Computed values

- SSeW (space group P-6m2, No. 187), temperature: 300: r²SCAN+rVV10 lattice thermal conductivity along the c axis at 300 K (BTE, r2SCAN) 1.56 W m⁻¹ K⁻¹
- CaS<sub>12</sub>V<sub>2</sub>W<sub>4</sub> (space group P-31m, No. 162): r²SCAN+rVV10 shear modulus μ 38 GPa, Young's modulus E 95 GPa
- Cs<sub>3</sub>CuSe<sub>4</sub>Si (space group Cm, No. 8): DD-r²SCANH with spin-orbit coupling energy by which the lowest direct gap exceeds the band gap with the DD-r2SCANH functional 0.00 eV
- zinc-blende BeTe, carriers: holes: PBEsol, with HSE06's band energies hole mobility μ<sub>h</sub> along the most favorable axis, calculated with full matrix elements 520 cm²/(V s), hole weighted mobility μ<sub>w</sub> (mobility × DOS mass^(3/2)) 260 cm²/(V s), hole momentum relaxation time 120 fs, absolute value of the Seebeck coefficient S at p = 10¹⁸ cm⁻³ (p-type, same model) 380 uV/K, acoustic-phonon contribution to the hole resistivity, to the nearest 5% 30 %, hole density-of-states effective mass (HSE06 bands) 0.64 m0
- GaRbCs2OS2 (space group P21/c): Boltzmann equation in the hybrid HSE06 ratio of coherences' conductivity κ<sub>C</sub> to total lattice thermal conductivity at 300 K (Boltzmann equation, HSE06) 42.60 %, κ<sub>L</sub>,max/κ<sub>L</sub>,min at 300 K (HSE06, BTE) 1.23, smallest principal value of the HSE06 BTE lattice thermal conductivity tensor at 300 K 0.29 W m⁻¹ K⁻¹, average phonon linewidth-to-frequency ratio at 300 K from the Boltzmann transport equation with HSE06 7.44 %, orientation-averaged phonon thermal conductivity at 300 K calculated with the HSE06 hybrid functional 0.33 W m⁻¹ K⁻¹
- SiO2 (space group I-4): r2SCAN V/N 14.0 Å^3/atom; vs measured: SiO2 (P3221): volume 12.55 Å³/atom (diffraction)
- LaBi2Te4I (space group P3m1): HSE06 with spin-orbit coupling difference between the minimum direct gap and the fundamental gap (HSE06+SOC) 0.03 eV, ΔE<sub>valley</sub> (VBM, HSE06) 0.000 meV
- La<sub>4</sub>O<sub>9</sub>Y<sub>2</sub> (space group C2/m, No. 12): r2SCAN bulk modulus B 136 GPa
- GaAl4As5 (space group I-4), start: r²SCAN: G0W0@r²SCAN lowest direct r2SCAN+G0W0 bandgap 2.91 eV, difference between the direct and fundamental band gaps (G0W0 from r2SCAN) 0.51 eV
- GeIr2Te3 (space group P21): r²SCAN+rVV10 magnetic moment 0.00 μB per atom
- N<sub>4</sub>WY<sub>2</sub> (space group Pnma, No. 62): r2SCAN bulk modulus B 135 GPa
- Ca<sub>2</sub>O<sub>7</sub>Te<sub>2</sub> (space group Fd-3m, No. 227): r2SCAN reflectance difference between polarizations at 633 nm 0 points
- parsonsite (O<sub>10</sub>P<sub>2</sub>Pb<sub>2</sub>U): HSE06 magnetic moment 0.00 μB per atom
- O<sub>8</sub>Sr<sub>6</sub>Zr (space group Fm-3m, No. 225): r2SCAN magnetic moment 0.00 μB per atom
- B<sub>4</sub>BaO<sub>7</sub> (space group R32, No. 155): r2SCAN V/N 11.6 Å^3/atom
- orthorhombic GeMgN<sub>2</sub>, temperature: 300: Boltzmann equation in the hybrid HSE06 orientation-averaged phonon thermal conductivity at 300 K calculated with the HSE06 hybrid functional 67.5 W m⁻¹ K⁻¹, smallest principal value of the HSE06 BTE lattice thermal conductivity tensor at 300 K 65.09 W m⁻¹ K⁻¹, κ<sub>L</sub>,max/κ<sub>L</sub>,min at 300 K (HSE06, BTE) 1.09, average phonon linewidth-to-frequency ratio at 300 K from the Boltzmann transport equation with HSE06 0.41 %, ratio of coherences' conductivity κ<sub>C</sub> to total lattice thermal conductivity at 300 K (Boltzmann equation, HSE06) 0.36 %